Computed values

With r²SCAN, we obtain for C2 Cu1 Ti3 (P63/mmc) an atomic volume of 12 Å³ per atom. With r2SCAN+rVV10, we obtain for Bi3 In1 Te6 (R3m) an incompressibility of 30 GPa. With the study of doping limits (r2SCAN, against HSE06's band edges), we obtain for Ac1 B3 C3 (Pm-3n) a p-type pinning level E_pin − E_VBM of -0.51 eV and an n-type Fermi-level pinning position below the conduction band edge of 0.91 eV. With r²SCAN, we obtain for Mo2 N1 Sn1 Ta1 (P4/nmm) an E_form of -0.4 eV/atom. Experiment gives Ca1 Sn3 (Pm-3m) a volume of 26.49 Å³/atom (diffraction). With GGA-PBEsol, we obtain for Ca1 Sn3 (Pm-3m) an atomic volume of 26 Å³ per atom. With r²SCAN, we obtain for Ag1 C12 Hf16 S8 (R-3m) an incompressibility of 91 GPa. Calculations on Nb2 S6 Ti1 Y1 (P6322) with r²SCAN yield an E_form of -1.7 eV/atom. Calculations on Ca1 Cd1 F6 Hg1 (P-6) with DD-RSH-CAM with spin-orbit coupling yield a computed band gap of 6.8 eV. With HSE, we obtain for Ag2 Bi1 F5 (Pnma) an atomic volume of 16 Å³ per atom. With r2SCAN+U+rVV10, we obtain for the (221) Cu2 O1 surface (Pn-3m) an E_surf of 1.0 J m⁻². Calculations on Ca4 Ge10 La5 (Cmmm) with r²SCAN yield an elastic shear modulus of 39 GPa and a tensile modulus of 97 GPa. Calculations on SrCaSiO4 (Pnma) with HSE yield a computed band gap of 5.3 eV. With r²SCAN, we obtain for Cu6 Li1 O8 (P-1) a mass per unit volume of 5.47 g/cm3, an E_hull (compound itself excluded from the hull) of 51 meV per atom, a cohesion energy of 3.99 eV/atom and a density of states at the Fermi energy of 0.18 per eV per atom. With r2SCAN+rVV10, we obtain for the (100) Ba2 F1 N3 O1 surface (C2/c) (remark: about 1.1 eV less on a face of like energy) a depth of the valence band maximum below the vacuum level in semilocal DFT of 5.58 eV and an E_vac − E_CBM (semilocal DFT) of 1.59 eV. With r²SCAN, we obtain for Al1 Si1 W3 (P4/nmm) an E_form of -0.1 eV/atom. When B2 S3 (phase not stated) is measured, the formation enthalpy is -238 kJ/mol (298 K). Calculations on B2 S3 (P-62c) with optB86b-vdW yield an E_form of -0.4 eV/atom. With HSE, we obtain for MgB12C2 (C2/c) a computed band gap of 3.3 eV. Calculations on the (041) surface of CrB-type ZrAl (Cmcm) with r²SCAN yield a work function Φ of 4.2 eV. With r²SCAN, we obtain for Ba1 K3 O12 W4 (Im-3m) a mass per unit volume of 7.93 g/cm3, a cohesion energy of 5.93 eV/atom and a density of states at the Fermi energy of 0.242 per eV per atom. With r²SCAN, we obtain for F1 Ni2 O11 Re2 Ru1 W1 (P-1) an elastic shear modulus of 91 GPa and a tensile modulus of 238 GPa. Calculations on Mg15 Ni1 P32 Sn16 (P-4) with r2SCANh yield a mass per unit volume of 3.48 g/cm3 and an E_hull (compound itself excluded from the hull) of 25 meV per atom. Calculations on Fe3 Mn1 N3 O2 (P3m1) with r²SCAN yield an atomic volume of 11 Å³ per atom. With r2SCAN+rVV10, we obtain for SnClF2 (Cm) a net spin moment of 0.0 μ_B/atom. With r²SCAN, we obtain for the (102) Hf1 Lu1 N4 Ta1 surface (P21/c) an E_surf of 1.6 J m⁻².